Calculated properties

Q: What does MACE-MPA-0 (machine-learned potential) give for ordered PbS₀.₈Se₀.₂ [R3m]?
A: The average volume per atom is 30.7 Å³ per atom.

Task: estimate the SG4 result for CsBrF₆ [R3̄m] (ε_biax = +1.5% in the (112̄0) plane).
Answer: computed E_gap 3.96 eV

Q: What does GGA-PBEsol give for PbCd₄Te₂Se₃ [Cm]?
A: The ε∞ (isotropic average) is 8.540 and the long-wavelength refractive index n∞ averaged over polarisation directions is 2.922.

Q: What does GGA-PBEsol give for wurtzite SiC?
A: The static dielectric constant κ is 10.7.
Measurements on SiC (α, P63mc) find a static permittivity of 9.7 (298 K).

Task: estimate the HSEsol result for Ba₂InO₃F [P4/nmm].
Answer: average volume per atom 16.8 Å³ per atom

Q: What does r²SCAN give for CaSiO₃ [Imma]?
A: The average volume per atom is 9.1 Å³ per atom.
In the lab, CaSiO3 (P-1) shows a volume of 12.56 Å³/atom (diffraction).

Task: estimate the PET-OMat-S (machine-learned potential) result for CdPd₅As [P4/mmm] (remark: without LO-TO splitting).
Answer: maximum zone-center phonon frequency (no LO-TO splitting) 224 cm-1

Q: What does GGA-PBEsol give for Zr₂N₂Te [P6₃/mmc] (ε_biax = +1% in the (0001) plane) (remark: without LO-TO splitting)?
A: The maximum zone-center phonon frequency (no LO-TO splitting) is 586 cm-1.

Task: estimate the HSE06 result for PdCu₄Bi [F4̄3m].
Answer: lowest zone-centre optic mode frequency (negative when imaginary) 61.08 cm-1

Task: estimate the HSE06 result for ordered Cd₁.₅Zn₀.₅SnO₃ [C2].
Answer: average volume per atom 17.1 Å³ per atom

Q: What does MACE-MPA-0 (machine-learned potential) give for weberite Sr₂Sb₂O₇ (ε_biax = -2.4% in the (001) plane)?
A: The energy difference ΔE with respect to the unstrained lattice is 14.97 meV/atom and the average in-plane stress (tensile positive) is -7.373 GPa.

Task: estimate the GGA-PBEsol result for CrC [Fm3̄m] (ε_biax = +0.8% in the (110) plane).
Answer: lowest zone-centre optic mode frequency (negative when imaginary) 461.8 cm-1

Q: What does Stillinger-Weber (force field) give for ordered CdS₀.₂Te₀.₈ [R3m] (-0.8% uniaxial strain parallel to [11̄00])?
A: The lowest zone-centre optic mode frequency (negative when imaginary) is 31.75 cm-1.

Q: What does r²SCAN give for BeZn4Te5 [I-4m2]?
A: The density is 5.517 g/cm³, the average distance from each atom to its closest neighbor is 2.596 Å, the unit-cell parameter a is 4.254 Å, the c is 30.22 Å and the average of the 4 shortest interatomic distances from the Te site is 2.610 Å.

Task: estimate the r²SCAN result for AlRu₂B₂ [P4/mbm].
Answer: density of electronic states g(E) within roughly 0.2 eV on either side of the Fermi level 0.395 states/eV per atom

Q: What does TM give for ZrSnO₄ [P2₁/c]?
A: The average volume per atom is 12.7 Å³ per atom.

Q: What does HSE06 give for Ti₃NbMoSi₃ [P4mm]?
A: The formation energy from the elements is -0.39 eV atom⁻¹.

Task: estimate the LDA result for ordered LuTa₀.₅Nb₀.₅Se₄ [P2] (remark: doubtful: the gap is so narrow that the bands may be inverted).
Answer: average electron effective mass 1.02 m₀

Task: estimate the GGA-PBEsol result for CsRbHCl [R3m] (ε_biax = +0.8% in the (0001) plane).
Answer: average volume per atom 33.7 Å³ per atom

Q: What does PET-OMat-S (machine-learned potential) give for AuInAg₂ [P4/mmm]?
A: The G_VRH is 11.71 GPa, the VRH Young's modulus is 33.29 GPa, the C11 is 87.55 GPa, the C12 is 60.35 GPa, the C13 is 67.56 GPa and the C33 is 71.19 GPa.

Task: estimate the HSE06 result for IrNiSi4 [P4/mmm].
Answer: bulk modulus K 186 GPa

Task: estimate the N12-SX result for SnSe [Cmc2₁].
Answer: computed min. direct gap 1.148 eV
As measured, SnSe (orthorhombic, Pnma) has a smallest direct gap of 1.2 eV (300 K).

Q: What does N12 give for Ca2FeO3 [P-3m1] (remark: without LO-TO splitting)?
A: The maximum zone-center phonon frequency (no LO-TO splitting) is 502 cm-1.

Task: estimate the MACE-MPA-0 (machine-learned potential) result for Ta₄W₃ [I4/mmm] (remark: without LO-TO splitting).
Answer: maximum zone-center phonon frequency (no LO-TO splitting) 173 cm-1

Task: estimate the optB88-vdW result for TiMo₂ [Fd3̄m] (remark: without LO-TO splitting).
Answer: maximum zone-center phonon frequency (no LO-TO splitting) 363 cm-1

Q: What does r²SCAN give for LiIn2BiS2 [I-4m2]?
A: The density of electronic states g(E) within roughly 0.2 eV on either side of the Fermi level is 0.135 states/eV per atom.

Task: estimate the GGA-PBEsol result for LaRh₂In₃ [P6/mmm].
Answer: density of electronic states g(E) within roughly 0.4 eV on either side of the Fermi level 0.727 states/eV per atom and highest Γ-point phonon frequency of the simulation cell 251.5 cm-1

Task: estimate the HSEsol+SOC result for MgSb₂ [Immm].
Answer: computed E_gap 0.00 eV

Q: What does GGA-PBEsol give for LaCuO₃ [R3̄c] (ε_biax = -1.5% in the (101̄0) plane)?
A: The density of electronic states g(E) within roughly 0.2 eV on either side of the Fermi level is 0.266 states/eV per atom, the energy difference ΔE with respect to the unstrained lattice is 3.780 meV/atom and the average in-plane stress (tensile positive) is -3.829 GPa.

Task: estimate the HSE03 result for SrNbSbO6 [P312].
Answer: computed E_gap 4.06 eV

Task: estimate the SCAN result for Al5AsSb4 [R3m].
Answer: average electron effective mass 0.14 m₀

Task: estimate the AM05 result for Ca5NbO6 [C2/m] (remark: doubtful: a missing or small moment may come from starting with too little spin, or none).
Answer: density of electronic states g(E) within roughly 0.4 eV on either side of the Fermi level 0.478 states/eV per atom